Computed values

MgZnO$_{2}$ in P4mm, -0.75% [001] uniaxial strain; PET-OMAD-S (machine-learned potential); energy relative to the unstrained cell: 0.350 meV/atom; uniaxial stress, positive in tension: -1.552 GPa
CrNbAs$_{2}$Cl$_{2}$ in P2/m; hybrid DFT (HSE06); magnetic moment: 0.00 μB/atom
NaLiCu2Se2 in P4mm, -3% uniaxial strain along [001]; PW91; calculated smallest direct gap: 0.304 eV
tetragonal SrRuO$_{3}$ in I4/mcm, -1% (001) biaxial strain; DFT (PBE); volume: 12.2 Å³/atom [measured: unstrained SrRuO3 (Pnma): volume 12.08 Å³/atom (diffraction)]
LaRe$_{2}$SiC in Cmcm; DFT (PBEsol); density of states within about 0.2 eV of the Fermi level: 0.491 states/eV per atom
CoCu in Cmmm; DFT (PBEsol); volume: 11.0 Å³/atom
Ge$_{3}$Si$_{3}$N$_{8}$ in C2; PBE+D3(BJ) (remark: doubtful); hole mass (harmonic mean over directions): 1.374 m_e
NbTiGa6 in C2/m; DFT (PBE); density of states within about 0.2 eV of the Fermi level: 0.282 states/eV per atom
Hf3NbO8 in P-4m2; MACE-MPA-0 (machine-learned potential); lowest optical phonon at the zone centre (negative if imaginary): -40.02 cm⁻¹
In$_{2}$SnSiO$_{7}$ in Cm; SevenNet-l3i5 (machine-learned potential) (remark: without LO-TO splitting); highest zone-center phonon: 1012 cm-1
antifluorite Li$_{2}$O, +1% (111) biaxial strain; rigid-ion Morse (force field); volume: 8.3 Å³/atom [measured: unstrained Li2O (Fm-3m): volume 8.22 Å³/atom (diffraction)]
Cd$_{2}$SnGeAs$_{4}$ in P1; LAK; density of states within about 0.4 eV of the Fermi level: 0.116 states/eV per atom
monoclinic ZnWO$_{4}$, (001) in-plane biaxial strain of +1%, no out-of-plane cell relaxation; mBJ; calculated smallest direct gap: 3.853 eV
LaLuY$_{2}$O$_{6}$ in Pm, -1% [010] uniaxial strain; DFT (r2SCAN); calculated band gap: 4.39 eV
CdHgZnS$_{3}$ in P3m1, (0001) in-plane biaxial strain of -3.6%, no out-of-plane cell relaxation; DFT (PBEsol); lowest optical phonon at the zone centre (negative if imaginary): 16.04 cm⁻¹
Cu3Sn in P63/mmc, -3% biaxial strain in the (0001) plane, other dimensions held; DFT (LDA); density of states within about 0.2 eV of the Fermi level: 0.239 states/eV per atom; mean in-plane stress, positive in tension: -10.90 GPa